{"compound": "MgPbSeTe", "space_group": "#160", "system": "point defect Ga(Pb), 1 in 7", "method": "PBEsol", "calculated widest gap near the Fermi level [eV]": 0.258, "calculated gap between filled and empty levels [eV]": 0.000}
{"compound": "ordered Zr0.5Ti0.5Si2", "space_group": "#38", "system": "(0 1 0) face, 3.6 Å film", "method": "PBEsol", "calculated band gap [eV]": 0.00}
{"compound": "CrMo3N4", "space_group": "#187", "system": "(11-20) face, 5.6 Å film", "method": "r2SCAN", "remark": "doubtful", "work function [eV]": 4.25}
{"compound": "NiCoSi4", "space_group": "#166", "system": "(11-20) face, 3.8 Å film", "method": "LDA", "surface energy [J/m2]": 1.88}
{"compound": "ZrHfN", "space_group": "#31", "system": "(1 0 0) face, 6.6 Å film", "method": "PBE", "work function [eV]": 3.18}
{"compound": "3R-tungsten disulfide", "space_group": "#160", "system": "2D sheet, 3 layers", "method": "LDA", "remark": "doubtful", "ionization energy [eV]": 5.24, "experimental value": "WS2 (R3m): ionisation energy = 5.74 eV (film, 1 layer)"}
{"compound": "cubic pyrochlore silver antimonate", "system": "point defect P(Sb), 1 in 8", "method": "r2SCAN", "lattice constant a [Å]": 10.14, "mean distance from the doped site to its 6 nearest neighbours [Å]": 1.731, "change in volume per atom [%]": -4.176}
{"compound": "wolframite indium tantalate", "space_group": "#13", "method": "HSE06", "calculated band gap [eV]": 5.30}
{"compound": "Al4TeSe2S", "space_group": "#156", "system": "point defect Si(Al) (site 4 of 4), under +0.75% of biaxial strain in the (0001) plane (on the ordered crystal's own axes), 1 in 16", "method": "PBE+D3(BJ)", "calculated widest gap near the Fermi level [eV]": 0.325, "calculated gap between filled and empty levels [eV]": 0.000}
{"compound": "ordered ThAs0.25P0.75", "space_group": "#229", "method": "PBEsol", "density of states within about 0.4 eV of the Fermi level [states/eV per atom]": 0.664}
{"compound": "Ga4AlPAs4", "space_group": "I-4m2", "method": "MACE-MPA-0 (machine-learned potential)", "bulk modulus [GPa]": 72}
{"compound": "L12 AuPd3", "space_group": "Pm-3m", "system": "(111) surface, 4.5 Å film", "method": "PBE", "remark": "doubtful: it includes the strain energy of another functional's geometry", "surface energy [J/m2]": 1.15}